Computed values

Crystal; Space group; measured; Functional; Mean atomic volume [Å3/atom]
Kr (krypton); P6_3/mmc, hexagonal; -; PET-OMat-S+D3(BJ) (machine-learned potential); 51.8
double perovskite Ba2CdWO6; Fm-3m; -; r2SCAN; 14.6
calcium vanadium oxide Ca2VO4; I4/mmm, tetragonal; -; r2SCAN; 11.8
Al2Ga2GeAs2Se; C2, monoclinic; -; PBEsol; 23.2
MgZnCuInS4; I-4, tetragonal; -; PET-OMat-S (machine-learned potential); 21.6
Cd4SSe2Te; R3m, rhombohedral; -; Stillinger-Weber (force field); 28.4
BN; F-43m; volume = 5.91 Å³/atom (diffraction); TPSS; 6.0
LiNaSO4; I-4, tetragonal; LiNaSO4 (P31c): volume = 11.83 Å³/atom (296 K, diffraction); MACE-MPA-0 (machine-learned potential); 14.2